Computed values

Calculations on Be2Zn2TeSe3 (#6) (-2% (100) biaxial strain) with HSE12 yield a volume of 20.6 Å³/atom.
Calculations on In2STe2 (Imm2) with PET-OMAD-S (machine-learned potential) yield an E_f of -0.34 eV atom⁻¹.
Calculations on SrAuSn2Si (I4mm) with HSE yield an average DOS within approximately ±0.2 eV of the Fermi level of 0.215 states/eV per atom.
With PBEsol+SOC, we obtain for MgRuGa (I4mm) an average DOS within approximately ±0.2 eV of the Fermi level of 0.523 states/eV per atom.
When unstrained Ni2SiO4 (Fd-3m) is measured, the volume is 9.30 Å³/atom (296 K, diffraction). With HSE, we obtain for gamma-nickel(II) orthosilicate (-0.8% (110) biaxial strain) a volume of 9.2 Å³/atom.
With rMS-RPBEl, we obtain for HfPdAgAl (F-43m) a volume of 16.9 Å³/atom.
Calculations on Sr3CaO8 (P2) with GGA-PBEsol yield a G_VRH of 35.05 GPa, a Hill-averaged Young's modulus of 91.21 GPa, a highest Γ-point phonon frequency of the simulation cell of 887.5 cm^-1, an energy of mixing ΔE_mix (reference states: SrO2 and CaO2, both in space group C2/c) of 9.890 meV per atom, a Poisson's ratio from the Hill-averaged bulk and shear moduli of 0.301 and a speed of sound (longitudinal, polycrystalline) of 5.401 km s⁻¹.
Calculations on Sr2IrGa (#160) with vdW-DF-cx yield a volume of 31.2 Å³/atom.
With PET-OMat-S (machine-learned potential), we obtain for Zn5SSe4 (#82) (remark: without LO-TO splitting) a highest-frequency Γ mode without LO–TO splitting of 280 cm^-1.
With HSE, we obtain for ZrIrP (#189) an average DOS within approximately ±0.2 eV of the Fermi level of 0.475 states/eV per atom.
Calculations on Hf4AgSnN2 (#187) with OFR2 yield a volume of 16.0 Å³/atom.
With GGA-PBEsol, we obtain for RbGaGeBrCl5 (#1) a Debye temperature derived from elastic moduli of 144.9 K.